{"compound": "monoclinic HfO₄Zr", "space_group": "No. 12", "system": "C2/m order with 75% unlike pairs", "method": "r²SCAN", "density [g cm⁻³]": 6.550, "mean nearest-neighbour distance [Å]": 2.058, "a-axis lattice constant [Å]": 11.32, "b-axis length [Å]": 3.996, "c-axis lattice parameter [Å]": 7.993, "conventional-cell β [deg]": 110.7}
{"compound": "tetragonal Ge₃Sn", "space_group": "No. 115", "system": "-1% biaxial strain in the (100) plane", "method": "DFT-LDA", "mean density of states in a window of roughly ±0.2 eV centred on EF [states/eV per atom]": 0.031, "strain energy [meV per atom]": 2.074, "average in-plane stress (tensile positive) [GPa]": -1.389}
{"compound": "orthorhombic HfKLaO₆Ti", "space_group": "No. 25", "system": "+1.2% biaxial strain in the (100) plane", "method": "GGA-PBEsol", "conduction-band effective mass [m_0]": 1.26}
{"compound": "hexagonal Hf₃N₈Si₃", "space_group": "No. 174", "method": "r²SCAN", "mean atomic volume [Å3/atom]": 13.4}
{"compound": "rhombohedral Cd₂ClI₃", "space_group": "No. 166", "method": "PBE+D3(BJ)", "modulus of rigidity (Hill average) [GPa]": 8.35, "VRH Young's modulus [GPa]": 21.57, "single-crystal elastic constant C11 [GPa]": 43.15, "single-crystal elastic constant C12 [GPa]": 15.85, "single-crystal elastic constant C13 [GPa]": 7.80}
{"compound": "rutile F₂Fe", "space_group": "No. 136", "observed": "volume = 12.16 Å³/atom (diffraction)", "method": "GGA-PBE", "remark": "doubtful: it relaxed to a cell whose proportions differ from the given one's by over 8%", "mean atomic volume [Å3/atom]": 12.6}
{"compound": "monoclinic Pb₇S₂Se₅", "space_group": "No. 12", "method": "GGA-PBEsol", "remark": "doubtful: the gap is so narrow that the bands may be crossed or inverted", "theoretical VBM–CBM gap [eV]": 0.11}
{"compound": "orthorhombic BaCaNb₂O₆", "space_group": "No. 25", "method": "GGA-PBEsol", "E_f [eV atom⁻¹]": -2.92}